Simulation summary

Crystal & Symmetry & System & Functional & Calculated band-gap energy [eV] & observed \\
\hline
Ti$_6$Sn$_2$O & Fm$\bar{3}$m, cubic & - & r2SCAN+D3(BJ) & 0.00 & - \\
Ti$_4$Fe & I4/m, tetragonal & (100) surface plane, 10.6 Å film & r2SCAN+rVV10 & 0.00 & - \\
InGaNAs & R3m, rhombohedral & - & HSE & 0.00 & - \\
MgHf$_2$Ir$_3$ & P4/mmm, tetragonal & (101) surface plane, 15.0 Å film & HSEsol & 0.00 & - \\
Ti2ZnSn & I4/mmm & (100) surface, 4.0 Å film & r²SCAN & 0.00 & - \\
NbCoGe & F-43m & - & HSEsol & 1.65 & - \\
Ba2MgAsSb & Cmc21 & (100) surface, 9.5 Å film & HISS+SOC & 1.32 & - \\
MnFe$_2$Ni$_3$ & P4/mmm, tetragonal & - & HSE & 0.00 & - \\
MnCoS2 & P-4m2 & sheet, 1 layer & rev-vdW-DF2 & 0.00 & - \\
BiRhO3 & Pnma & (001) surface, 10.6 Å film & HSE & 1.55 & bulk BiRhO3 (Pnma): band gap = 1.3 eV (powder, diffuse reflectance) \\
Ag$_2$GeS$_2$Se & Cmc2$_1$, orthorhombic & (110) surface plane, 6.0 Å film & HSE12s & 2.80 & - \\
VRh$_2$Ga & P4/mmm, tetragonal & (110) surface plane, 5.9 Å film & HSE & 0.00 & - \\